{"formula": "In3Al2P4Sb", "sg": "Imm2", "case": "+0.8% uniaxial strain along [100]", "xc": "HSE06", "lowest Γ-point phonon frequency excluding acoustic modes (imaginary reported as negative) [cm-1]": 47.84}
{"formula": "TiMo6Ga", "sg": "Amm2, orthorhombic", "xc": "rMS-RPBEl", "remark": "doubtful: it includes the strain energy of another functional's geometry", "formation energy per atom [eV atom⁻¹]": -0.07}
{"formula": "2H-MoTe2", "sg": "P63/mmc", "case": "+2% uniaxial strain along [11-20], other dimensions held", "lab value": "MoTe2 (P63/mmc): smallest direct gap 1.06 eV (roughly, as the A exciton's energy, at an unstated temperature, by spectroscopic ellipsometry, on exfoliated multilayer flakes)", "xc": "RS-DDH", "calculated E_g^dir [eV]": 1.201}
{"formula": "GeBiF5", "sg": "C2/c, monoclinic", "xc": "TASK", "effective mass of electrons [m₀]": 0.62}
{"formula": "RbBTiO4", "sg": "F-43m, cubic", "xc": "r2SCAN", "remark": "without LO-TO splitting", "maximum zone-center phonon frequency (no LO-TO splitting) [cm-1]": 1056}
{"formula": "Ti3Sn", "sg": "I4/mmm", "xc": "HSE06", "calculated band gap [eV]": 0.00}
{"formula": "BaScCuSe3", "sg": "Cmcm", "xc": "r2SCAN", "lowest Γ-point phonon frequency excluding acoustic modes (imaginary reported as negative) [cm-1]": 54.94, "orientation-averaged phonon thermal conductivity at 300 K [W/m-K]": 2.341, "mean phonon thermal conductivity κ_ph at 300 K, excluding phonon-isotope scattering [W/m-K]": 2.363}
{"formula": "ZrGeO4", "sg": "I41/a", "case": "+4.5% biaxial strain in the (001) plane", "xc": "r2SCAN", "total (electronic + ionic) dielectric constant": 19.8}
{"formula": "Ga4SiGe3O14", "sg": "R-3m", "xc": "HSE06", "calculated band gap [eV]": 2.83}
{"formula": "Mg2CdHg4Se7", "sg": "R3m, rhombohedral", "xc": "r2SCAN", "remark": "without LO-TO splitting", "maximum zone-center phonon frequency (no LO-TO splitting) [cm-1]": 306}
{"formula": "LiZnSeCl", "sg": "R3m", "xc": "r2SCAN", "calculated E_g^dir [eV]": 2.683}
{"formula": "ordered CdS0.25Se0.5Te0.25", "sg": "I-4, tetragonal", "xc": "Stillinger-Weber (force field)", "volume per atom [A^3/atom]": 28.4}
{"formula": "Mg2Cd2Hg2TeS5", "sg": "C2, monoclinic", "case": "+3% [010] uniaxial strain", "xc": "HISS", "lowest Γ-point phonon frequency excluding acoustic modes (imaginary reported as negative) [cm-1]": 26.52}
{"formula": "Tl2BaSn2Te4", "sg": "C2/m, monoclinic", "xc": "Hartree-Fock+SOC", "calculated band gap [eV]": 4.00}
{"formula": "RbAlSbH", "sg": "R3m, rhombohedral", "xc": "PBEsol", "lowest Γ-point phonon frequency excluding acoustic modes (imaginary reported as negative) [cm-1]": 68.98, "average high-frequency dielectric constant": 7.012, "directionally averaged long-wavelength refractive index": 2.648}
{"formula": "LiO2Cl", "sg": "Cmcm, orthorhombic", "case": "external pressure of 3 GPa", "xc": "r2SCAN+rVV10", "calculated E_g^dir [eV]": 3.503}